AgGaAsCl in I212121 by PBE => density ρ 4.539 g/cm^3, mean distance to the closest neighbouring atom 2.465 Å, unit cell dimension a 6.059 Å, cell parameter along the b axis 6.486 Å, average Ag-site bond length (4 nearest neighbors) 2.783 Å
AlIr4Zr in F-43m, No. 216 by LDA => density ρ 15.53 g/cm^3, mean distance to the closest neighbouring atom 2.698 Å, unit cell dimension a 7.240 Å, average Al-site bond length (16 nearest neighbors) 3.034 Å
InAuCs2Br6 in P4/mmm, No. 123 by PBEsol => density ρ 5.363 g/cm^3, mean distance to the closest neighbouring atom 2.912 Å, unit cell dimension a 5.424 Å, length of lattice vector c 11.12 Å, average Br-site bond length (2 nearest neighbors) 2.735 Å
rock-salt InN in Fm-3m, No. 225 by PBEsol => density ρ 8.561 g/cm^3, mean distance to the closest neighbouring atom 2.320 Å, unit cell dimension a 4.641 Å, average In-site bond length (6 nearest neighbors) 2.320 Å [expt.: InN (wurtzite, P63mc): density 6.88 g/cm³ (300 K)]
Nb2LiKO6 in R3, No. 146 by PBE => density ρ 4.179 g/cm^3, mean distance to the closest neighbouring atom 1.985 Å, unit cell dimension a 5.636 Å, length of lattice vector c 14.21 Å
ScLi6Pb in R-3m, No. 166 by PBEsol => density ρ 3.184 g/cm^3, mean distance to the closest neighbouring atom 2.771 Å, unit cell dimension a 4.781 Å, length of lattice vector c 23.22 Å, average Pb-site bond length (8 nearest neighbors) 2.858 Å
MnCdTe2 in I-42d, No. 122, at 1.5 GPa by PBEsol => density ρ 5.635 g/cm^3, mean distance to the closest neighbouring atom 2.694 Å, minimum pair distance r_min around Cd sites 2.788 Å
InB5P6 in Amm2, No. 38 by PBE+D3(BJ) => density ρ 2.913 g/cm^3, mean distance to the closest neighbouring atom 1.897 Å, unit cell dimension a 6.849 Å, cell parameter along the b axis 3.295 Å, length of lattice vector c 17.92 Å, average In-site bond length (3 nearest neighbors) 2.283 Å
LiNO3 in R-3c, No. 167 by r2SCAN => density ρ 2.454 g/cm^3, mean distance to the closest neighbouring atom 1.431 Å, unit cell dimension a 4.664 Å, length of lattice vector c 14.86 Å, average Li-site bond length (6 nearest neighbors) 2.121 Å [expt.: density 2.38 g/cm³ (given as specific gravity), a = 4.692, c = 15.215 Å (single crystal, single-crystal X-ray diffraction)]
In in Fm-3m, No. 225 by PBE => density ρ 7.019 g/cm^3, mean distance to the closest neighbouring atom 3.374 Å, unit cell dimension a 4.772 Å, average In-site bond length (12 nearest neighbors) 3.374 Å [expt.: In (face-centred tetragonal, I4/mmm): density 7.31 g/cm³ (293 K)]
VTiHfN3 in C2/c, No. 15 by PBE => density ρ 8.691 g/cm^3, mean distance to the closest neighbouring atom 2.113 Å, unit cell dimension a 5.292 Å, cell parameter along the b axis 9.213 Å, length of lattice vector c 5.295 Å, β angle of the conventional unit cell 109.0 deg
In2SbAs in I2_12_12_1, No. 24 by PBE => density ρ 5.380 g/cm^3, mean distance to the closest neighbouring atom 2.735 Å, unit cell dimension a 6.420 Å, cell parameter along the b axis 6.423 Å, length of lattice vector c 25.53 Å
Sn4O7Te in Pmm2, No. 25 by PBEsol => density ρ 6.521 g/cm^3, mean distance to the closest neighbouring atom 2.131 Å, unit cell dimension a 3.285 Å, cell parameter along the b axis 3.936 Å, length of lattice vector c 14.07 Å, avg. 1NN shell distance (Sn site) 2.179 Å
Nb2SrLiO6 in Cmmm, No. 65 by r2SCAN => density ρ 5.028 g/cm^3, mean distance to the closest neighbouring atom 2.115 Å, unit cell dimension a 7.835 Å, cell parameter along the b axis 7.900 Å, length of lattice vector c 4.016 Å, average Li-site bond length (12 nearest neighbors) 2.819 Å
CrNb3C2 in Cm, No. 8 by PBEsol => density ρ 7.667 g/cm^3, mean distance to the closest neighbouring atom 2.078 Å, unit cell dimension a 10.89 Å, cell parameter along the b axis 3.053 Å, length of lattice vector c 5.265 Å, β angle of the conventional unit cell 118.6 deg
Ga3P2As in P3m1, No. 156 by LDA => density ρ 4.704 g/cm^3, mean distance to the closest neighbouring atom 2.347 Å, unit cell dimension a 3.862 Å, length of lattice vector c 9.458 Å, average Ga-site bond length (4 nearest neighbors) 2.365 Å